First-principles data

stishovite (O2Si), at 4 GPa / GW (G0W0@PBE) / theoretical smallest direct gap 8.185 eV [measured: O2Si (P42/mnm) at ambient pressure: optical gap 8.75 eV (single crystal, 290 K, optical absorption threshold)]
L21 AlPd2Sc / vdW-DF2 / density of states within about 0.2 eV of the Fermi level 0.550 states/eV per atom / mean Fermi velocity 5.994 10⁵ m/s